First-principles data

| Crystal | Symmetry | Case | Method | Remark | Result | experiment |
|---|---|---|---|---|---|---|
| BaBi₂Te₄ | - | isolated sheet | GGA-PBE | - | electron band mass 0.11 m₀ | - |
| hexagonal perovskite RbNiCl₃ | - | - | PBE+U | - | maximum site-projected spin moment 1.685 Bohr magnetons | ordered moment = 1.5 μB (hexagonal, for Ni, 4.2 K) |
| Ni6BSn2 | P-62m | - | GGA-PBEsol | - | DOS(E_F) 0.514 states/eV per atom | - |
| ZnIn₂HfO₆ | No. 187 | - | SevenNet-l3i5 (machine-learned potential) | - | average volume per atom 13.2 Å³/atom | - |
| NiAg3 | Pm-3m | - | SevenNet-0 (machine-learned potential) | - | average volume per atom 16.2 Å³/atom | - |
| vacancy-ordered double perovskite Cs₂SnCl₆ | - | -1% biaxial strain in the (001) plane | GGA-PBEsol | - | strain energy per atom 0.404 meV per atom; average in-plane stress (tensile positive) -0.195 GPa | - |
| Ag₂InGaTe₄ | No. 39 | - | SevenNet-l3i5 (machine-learned potential) | - | formation energy from the elements -0.27 eV per atom | - |
| CoNiSi₄ | No. 123 | - | LDA | - | average volume per atom 12.4 Å³/atom | - |
| cubic perovskite BaFeO₃ | - | no spin | GGA-PBE | - | energy relative to the ferromagnetically initialized state 1097 meV per Fe atom | - |
| Sr₂CaHf₃O₉ | No. 123 | - | SevenNet-l3i5 (machine-learned potential) | without LO-TO splitting | highest optical phonon frequency at Γ 781 cm^-1 | - |
| Bi₄S₃Te₃ | - | isolated sheet | PET-OMat-S+D3(BJ) (machine-learned potential) | - | lowest optical-branch frequency at the BZ center (negative for an imaginary mode) 32.60 cm^-1 | - |
| B₄AlSbAs₄ | No. 8 | +1.5% shear strain between [010] and [001] | CHGNet 0.3.0 (machine-learned potential) | - | strain energy per atom 0.499 meV per atom; shear stress τ 0.629 GPa | - |
| Si₃Ge₇ | No. 8 | - | optB88-vdW | - | formation energy from the elements 0.02 eV per atom | - |
| B2 PtAl | No. 221 | +0.75% biaxial strain in the (001) plane | PET-OMAD-S (machine-learned potential) | - | average volume per atom 14.3 Å³/atom | - |
| Ba₂TiTaO₆ | No. 123 | +2.4% uniaxial strain along [001], other dimensions held | revPBE | - | calculated E_gap 0.00 eV | - |
| LuInO3 | C2/m | - | MACE-MPA-0 (machine-learned potential) | - | formation energy from the elements -2.71 eV per atom | - |
| LaTa₃O₉ | No. 12 | +2% uniaxial strain along [010], other dimensions held | GGA-PBEsol | - | strain energy per atom 5.120 meV per atom; uniaxial stress σ (positive in tension) 6.170 GPa | - |
| CaHgOS | No. 186 | -1.6% biaxial strain in the (0001) plane | HSE06@PBE | - | calculated E_gap 1.72 eV | - |
| GeBi₂Te₄ | No. 160 | - | optB88-vdW | - | formation energy from the elements -0.20 eV per atom | GeBi2Te4 (alloy, R-3m): formation enthalpy = -114 kJ/mol, or -0.1688 eV/atom (quantitative DTA) |
| MgSnO₃ | No. 99 | on the lattice of MgGeO3 | PBE+D3(BJ) | - | electron band mass 0.25 m₀ | - |
| Fe₄N | No. 221 | - | GGA-PBEsol | - | average volume per atom 10.1 Å³/atom | Fe4N (P-43m): volume = 10.89 Å³/atom (diffraction) |
| SiO₂ | No. 5 | -1% biaxial strain in the (001) plane | GGA-PBE | - | average volume per atom 17.3 Å³/atom | unstrained SiO2 (P3221): volume = 12.55 Å³/atom (diffraction) |
| MoTaTe₄ | No. 187 | at 3 GPa | vdW-DF-C09 | - | DOS within ~0.2 eV of E_F 0.558 states/eV per atom | - |
| h-ScN | P63/mmc | - | GGA-PBEsol | without LO-TO splitting | highest optical phonon frequency at Γ 503 cm^-1 | ScN (Fm-3m): highest zone-centre phonon = 340.7 cm⁻¹ (film, spectroscopic ellipsometry) |